DFT results

Calculations on lacunar spinel GaNb4S8 with BLYP yield a formation enthalpy of -1.04 eV per atom.
Calculations on zinc-blende AlAs in F-43m with PBE0 yield an electronic dielectric constant of 8.03. Measurements on it find an electronic permittivity of 8.16 (zincblende).
With BLYP, we obtain for magnesite (MgCO3) in R-3c a volume of 9.8 Å^3/atom. In the lab, it shows a volume of 9.32 Å³/atom (diffraction).
Calculations on B2 RuAl in Pm-3m with revPBE yield a volume of 13.7 Å^3/atom. Experimentally, RuAl (Pm-3m) has a volume of 13.39 Å³/atom (diffraction).
With HSE06, we obtain for Mo2S3 in P21/m an a of 6.104 angstrom, a b-axis length of 3.165 angstrom, a c of 8.641 angstrom and a β of 102.60 °.
Calculations on α-BiFeO3 with PBE yield a spin contribution to the Fe magnetic moment of 3.48 μB. In experiments on BiFeO3 (R3c), the ordered moment is 3.8 μB (for Fe, approximate).
With r²SCAN+D3, we obtain for LaFeO3 perovskite in Pnma (remark: in its own antiferromagnetic order) a magnetic moment per atom of 0.00 Bohr magnetons per atom. When it is measured, the saturation moment per atom is 0.0088 μB (orthorhombic perovskite, single crystal, in a saturating field, weak ferromagnetic moment of canted antiferromagnet).
With r²SCAN+rVV10, we obtain for LaAgSb2 in P4/nmm an a of 4.388 angstrom and a c of 10.976 angstrom. Experimentally, LaAgSb2 (P4/nmm) has a = 4.391, c = 10.848 Å (tetragonal ZrCuSi2-type, powder XRD).